{"formula": "ordered AlSe0.5S0.5", "sg": "P-6m2", "case": "+2.4% biaxial strain in the (0001) plane, other dimensions held", "xc": "GW (G₀W₀@PBE)", "calculated band gap [eV]": 2.10}
{"formula": "Nb2WMoO8", "sg": "C2/m", "case": "+2.4% biaxial strain in the (100) plane", "xc": "HSE06", "calculated band gap [eV]": 0.00}
{"formula": "ReSe3TeW", "sg": "P3m1", "case": "at 6 GPa", "xc": "rev-vdW-DF2", "calculated band gap [eV]": 0.00}
{"formula": "A-type lanthanum oxide", "case": "+0.75% biaxial strain in the (0001) plane", "xc": "LDA", "calculated band gap [eV]": 3.66, "expt.": "unstrained La2O3 (P-3m1): band gap 6.0 eV"}
{"formula": "rock-salt sodium bromide", "xc": "revPBE+D3(BJ)", "calculated band gap [eV]": 4.51, "expt.": "band gap 7.5 eV (NaCl structure)"}
{"formula": "NbMoCo4", "sg": "F-43m", "case": "+2% uniaxial strain along [111]", "xc": "PBEsol", "calculated band gap [eV]": 0.00}
{"formula": "HgZnS2", "sg": "P63mc", "xc": "PBEsol", "calculated band gap [eV]": 0.38}
{"formula": "Zn7Se2Te5", "sg": "R3m", "xc": "PBE", "calculated band gap [eV]": 0.53}
{"formula": "Ca3Cl2Cu2O4", "sg": "I4/mmm", "case": "-2.4% uniaxial strain along [001]", "xc": "PBEsol", "calculated band gap [eV]": 0.00, "expt.": "unstrained Ca3Cl2Cu2O4 (I4/mmm): band gap 1.4 eV (single crystal, 77 K, scanning tunnelling spectroscopy)"}
{"formula": "InMnO3", "sg": "P63/mmc", "case": "-2.4% biaxial strain in the (0001) plane", "xc": "HSE06", "remark": "not the ground state", "calculated band gap [eV]": 0.00}
{"formula": "hexagonal FeMnP", "sg": "P-62m", "xc": "r²SCAN", "calculated band gap [eV]": 0.00}
{"formula": "Ca3CdCl12Rb4", "sg": "Im-3m", "case": "+1.5% uniaxial strain along [001]", "xc": "LDA", "calculated band gap [eV]": 4.34}